DFT results

compound & symmetry & system & lab value & theory & V/N [Å^3/atom] \\
\hline
hexagonal Rb$_3$Mg$_2$NiF$_9$ & No. 194 & - & - & PBE+U & 14.7 \\
B20 MnSi & P213 & +1.6% uniaxial strain along [111] & unstrained MnSi (P213): volume = 11.84 Å³/atom (diffraction) & MACE-MPA-0 (machine-learned potential) & 11.9 \\
rhombohedral AgCu$_7$O$_4$ & No. 166 & - & - & PBEsol & 13.2 \\
matlockite-type BaFBr & No. 129 & +1.2% strain applied along the [110] axis & unstrained BaFBr (P4/nmm): volume = 25.20 Å³/atom (diffraction) & PBEsol & 24.5 \\
hexagonal Pt$_3$Pd$_3$GeSi$_2$ & No. 189 & - & - & r2SCAN & 14.8 \\
triclinic SrV$_2$P$_4$O$_{14}$ & No. 2 & -1.5% strain applied along the [010] axis & - & PBEsol & 12.2 \\
ZB GaAs & - & -2% strain applied along the [001] axis & unstrained GaAs (F-43m): volume = 22.59 Å³/atom (diffraction) & PBE & 23.8 \\
CsCl-type AuZn & - & (001) in-plane biaxial strain of +2% & unstrained AuZn (Pm-3m): volume = 15.58 Å³/atom (diffraction) & r2SCAN & 15.8 \\
trigonal Ag$_2$LiCl$_2$Br & No. 156 & (0001) in-plane biaxial strain of +3% & - & PBE & 22.3 \\
bcc Fe & No. 229 & - & volume = 11.84 Å³/atom (diffraction) & PBE & 11.3 \\
tetragonal SrBr$_2$ & No. 136 & - & SrBr2 (P4/n): volume = 32.08 Å³/atom (diffraction) & SCAN & 39.0 \\
cubic BaTiO$_3$ & - & - & volume = 13.61 Å³/atom (diffraction) & optB88-vdW & 13.0 \\